ZrTiN2 (C2/m), (100) surface, 13.3 Å film; GGA-PBE; surface energy σ: 1.25 J m⁻²
InAlPAs (R3m), neutral interstitial As (As_i), 32-atom cell, from the pure elements; r²SCAN; ΔE_f: 3.23 eV
Pd7Se2 (palladium selenide) (P2_1/c), (010) face, 10.7 Å film; GGA-PBEsol; surface energy σ: 1.26 J m⁻²
InGa2AlO6 (indium gallium aluminum oxide) (R3), neutral antisite In on the Ga sublattice (In_Ga) (site 2 of 2), 40-atom cell, from the pure elements; GGA-PBE; ΔE_f: 1.28 eV
MoTeSe, two-dimensional structure; GLLB-SC; electron effective mass m*: 0.57 m0
rock-salt TaC (Fm-3m), (001) face, 17.9 Å film; r²SCAN (remark: doubtful: it includes the strain energy of another functional's geometry); surface energy σ: 1.69 J m⁻²; vs experiment: TaC (phase not stated): mean surface energy 1.29 J/m² (1373 K)
wurtzite CdTe (P6_3mc), (10-10) face, 4.0 Å film; HSE06@PBE; calculated band gap: 2.37 eV; vs experiment: CdTe (P63mc): band gap 1.47 eV (film, UV-Vis absorption)
delafossite LaCuO2 (R-3m), (11-20) face, 9.6 Å film; PET-OMat-S (machine-learned potential); surface energy σ: 0.71 J m⁻²
ScCuTe2 (scandium copper telluride) (P3m1); MACE-MPA-0 (machine-learned potential); lowest optical phonon frequency at Γ (imaginary shown as negative): 68.05 cm-1
CSi3 (P-4m2); GGA-PBEsol; cell parameter a: 3.413 Å; c lattice constant: 5.007 Å
Mg2ZnO3 (P-3m1), (11-20) surface, 7.5 Å film; SevenNet-0 (machine-learned potential); surface energy σ: 1.93 J m⁻²
LiF (Fm-3m); HSE06+D3(BJ); calculated band gap: 11.56 eV; vs experiment: optical gap 12.61 eV (at an unstated temperature)
RuCoPtNi intermetallic (P4mm), (110) face, 7.4 Å film; r²SCAN (remark: doubtful); electron work function: 4.98 eV
TiCl3 (titanium chloride), two-dimensional structure; GGA-PBE; electron work function: 5.19 eV
Hf3As2S3 (P-62m), (10-10) face, 6.2 Å film; GGA-PBE; E_vac − E_CBM: 3.55 eV
fcc Ni, (111) face, 16.2 Å film; MACE-MPA-0 (machine-learned potential); surface energy σ: 2.61 J m⁻²; vs experiment: Ni (Fm-3m): mean surface energy 1.81 J/m² (at the melting point)